Computed values

[DFT-r2SCAN] Al1 Mo6 Pt1 [P-4m2, #115], 2/2 superlattice: atomic volume = 15 Å^3/atom
[PET-MAD-S 1.6 (machine-learned potential)] Au1 Cu1 Ge2 La1 [I-4m2, #119]: atomic volume = 19 Å^3/atom
[DFT-r2SCAN] Cr3Si-type Mo3Si: atomic volume = 15 Å^3/atom [lab value: volume 14.58 Å³/atom (diffraction)]
[DFT-PBEsol] Ni2MnFe [P4/mmm], 1 + 1 superlattice (remark: not the ground state): atomic volume = 11 Å^3/atom
[MACE-MPA-0 (machine-learned potential)] As2 Ga3 In3 Sb4 [C222, #21], 2/2 superlattice: atomic volume = 25 Å^3/atom
[DFT-r2SCAN] Al1 Ca1 Pd2 [Pmmn, #59]: atomic volume = 20 Å^3/atom
[BEEF-vdW] Al2 Ir1 [Fm-3m, #225]: atomic volume = 17 Å^3/atom
[DFT-PBEsol] MnP-type PdGe [Pnma]: atomic volume = 16 Å^3/atom [lab value: volume 15.75 Å³/atom (diffraction)]
[DFT-HSE06] Fe2 In1 Y2 [Cmmm, #65]: atomic volume = 21 Å^3/atom
[DFT-r2SCAN] Ag2 Cd1 Ga1 In1 Zn1 [Pm, #6], 2/2 superlattice (remark: doubtful: the cells may differ in a second way, such as a distortion that only some of them made, so their differences needn't come from the stated change): atomic volume = 19 Å^3/atom
[SevenNet-0 (machine-learned potential)] Ca1 Cd1 O2 [P4/nmm, #129], 2/2 superlattice: atomic volume = 14 Å^3/atom
[DFT-HSE06] CoNiIr4Si4 [P-3m1], 1 + 1 superlattice: atomic volume = 13 Å^3/atom
[MACE-MPA-0 (machine-learned potential)] Ti2Co4CuRh [P4/mmm], 2 + 2 superlattice: atomic volume = 12 Å^3/atom
[SCAN+rVV10] Ga1 Ni1 Zn1 [P4_2/mmc, #131]: atomic volume = 14 Å^3/atom
[DFT-PBEsol] As4 Ba1 Sr1 Zr2 [P-6m2, #187], 1/1 superlattice: atomic volume = 25 Å^3/atom
[DFT-PBEsol] Ge1 Si1 Y1 [P6/mmm, #191], 2/2 superlattice: atomic volume = 20 Å^3/atom
[DFT-r2SCAN] ordered Mg0.75Zn0.25S [P-43m, #215]: atomic volume = 22 Å^3/atom
[DFT-r2SCAN] ordered RhAl0.5In0.5 [P-3m1, #164], 3/3 superlattice: atomic volume = 15 Å^3/atom
[PET-OMat-S (machine-learned potential)] Cr4 In1 [I4/m, #87] (remark: not the ground state): atomic volume = 13 Å^3/atom
[DFT-r2SCAN] B4 Cr1 Mn1 [P6/mmm, #191], 2/2 superlattice (remark: doubtful): atomic volume = 8 Å^3/atom
[DFT-HSE06] As1 Sb1 Si1 Zn1 [C2, #5], 3/3 superlattice: atomic volume = 24 Å^3/atom
[DFT (LDA)] body-centered cubic Pd: atomic volume = 14 Å^3/atom [lab value: Pd (Fm-3m): volume 14.71 Å³/atom (diffraction)]
[DFT (LDA)] In2AlPBi2 [I-4m2]: atomic volume = 31 Å^3/atom
[DFT-PBEsol] Th2CuAgAsPO2 [Pmm2], 1 + 1 superlattice: atomic volume = 16 Å^3/atom